Simulation summary

formula & space group & case & functional & remark & highest zone-center phonon [cm⁻¹] & observed \\
\hline
ordered Al$_{0.75}$Ga$_{0.25}$N & Pm$\bar{3}$m, #221 & at a pressure of 3 GPa & DFT-PBEsol & without LO-TO splitting & 687 & - \\
Al$_{3}$La$_{2}$O$_{9}$Y & Cmmm, #65 & - & SevenNet-0 (machine-learned potential) & without LO-TO splitting & 760 & - \\
wurtzite CdSe & P63mc & - & SevenNet-0 (machine-learned potential) & without LO-TO splitting & 167 & - \\
Hf3TiCN3 & I4mm & - & MACE-MPA-0 (machine-learned potential) & without LO-TO splitting & 554 & - \\
Al$_{2}$HfTa & P3m1, #156 & - & PET-MAD-S 1.6 (machine-learned potential) & without LO-TO splitting & 377 & - \\
magnesium copper oxide (MgCuO₂) & Pmc2₁ & - & PET-OMat-S (machine-learned potential) & without LO-TO splitting & 553 & - \\
B$_{4}$N$_{3}$P & P$\bar{4}$3m, #215 & - & DFT-PBE & without LO-TO splitting & 1153 & - \\
ScAu2 & Fd-3m & - & DFT-PBEsol & without LO-TO splitting & 240 & - \\
AuO$_{7}$P$_{2}$Sb & C2, #5 & - & MACE-MPA-0 (machine-learned potential) & without LO-TO splitting & 1067 & - \\
Fe$_{2}$MnSi & Fm$\bar{3}$m, #225 & - & DFT-PBEsol & without LO-TO splitting & 353 & - \\
CdI2-type HfSe$_{2}$ & - & -1.5% biaxial strain parallel to (0001) & SevenNet-0+D3(BJ) (machine-learned potential) & without LO-TO splitting & 213 & - \\
Ge$_{3}$PbSi$_{2}$ & P3m1, #156 & - & PET-OMat-S (machine-learned potential) & without LO-TO splitting & 366 & - \\
rock-salt TaC & Fm-3m & - & DFT-PBE & without LO-TO splitting & 544 & - \\
Si2GeSn & P3m1 & +2% biaxial strain in the (0001) plane & DFT-PBE & without LO-TO splitting & 361 & - \\
Ag$_{3}$In$_{3}$Mg$_{2}$ & P$\bar{6}$m2, #187 & - & PET-OMat-S (machine-learned potential) & without LO-TO splitting & 232 & - \\
γ-Si3N4 & Fd-3m & - & DFT-PBE & without LO-TO splitting & 936 & Si3N4 (P63/m): highest zone-centre phonon 1047 cm⁻¹ (Raman) \\
C14 Cr$_{2}$Ta & - & at a pressure of 15 GPa & DFT-PBEsol & without LO-TO splitting & 436 & - \\
AlSb & F-43m & -3% uniaxial strain along [111], other dimensions held & DFT-PBE & without LO-TO splitting & 319 & unstrained AlSb (F-43m): highest zone-centre phonon 319 cm⁻¹ (infrared reststrahlen reflectivity) \\
WC-type NTa & - & - & CHGNet 0.3.0 (machine-learned potential) & without LO-TO splitting & 536 & - \\
ordered Pb$_{3}$P$_{0.5}$As$_{1.5}$ & R$\bar{3}$m, #166 & - & DFT (LDA) & without LO-TO splitting & 167 & - \\
MoFe2Al & Fm-3m & - & DFT-PBEsol & not the ground state; without LO-TO splitting & 357 & - \\
O$_{2}$SrZn & P4/mmm, #123 & - & DFT-PBE & without LO-TO splitting & 470 & - \\
AlFPbS$_{2}$ & P4/mmm, #123 & - & PET-MAD-S 1.6 (machine-learned potential) & without LO-TO splitting & 436 & - \\
InKSe$_{2}$ & P$\bar{4}$m2, #115 & - & DFT-PBEsol & without LO-TO splitting & 218 & - \\
CoF$_{2}$ & P4$_{2}$/mnm, #136 & -1.6% biaxial strain parallel to (001) & DFT-PBEsol & without LO-TO splitting & 488 & - \\
ordered MgS$_{0.25}$Se$_{0.25}$Te$_{0.5}$ & R3m, #160 & - & PET-OMAD-S (machine-learned potential) & without LO-TO splitting & 348 & - \\
Ca$_{3}$Se$_{4}$Zn & Pm$\bar{3}$m, #221 & - & SevenNet-0 (machine-learned potential) & without LO-TO splitting & 192 & - \\
ordered ZnS$_{0.5}$Se$_{0.5}$ & P3m1, #156 & under biaxial strain of +1% in the (0001) plane, other dimensions fixed & DFT-PBE & without LO-TO splitting & 278 & - \\
AsGa$_{4}$N$_{3}$ & P$\bar{4}$3m, #215 & - & MACE-MPA-0 (machine-learned potential) & without LO-TO splitting & 389 & - \\
Br$_{12}$Cs$_{4}$Pb$_{3}$Sn & Im$\bar{3}$m, #229 & - & MACE-MPA-0 (machine-learned potential) & without LO-TO splitting & 172 & - \\
ordered Si$_{0.5}$Ge$_{0.5}$ & Ama2, #40 & +0.8% strain applied along the [100] axis & DFT (LDA) & without LO-TO splitting & 477 & Si0.5Ge0.5 (diamond-type random alloy, Fd-3m): highest zone-centre phonon 490 cm⁻¹ (film, 300 K, Raman scattering) \\
AsB$_{2}$In$_{4}$P$_{5}$ & Pm, #6 & - & PET-OMAD-S (machine-learned potential) & without LO-TO splitting & 653 & - \\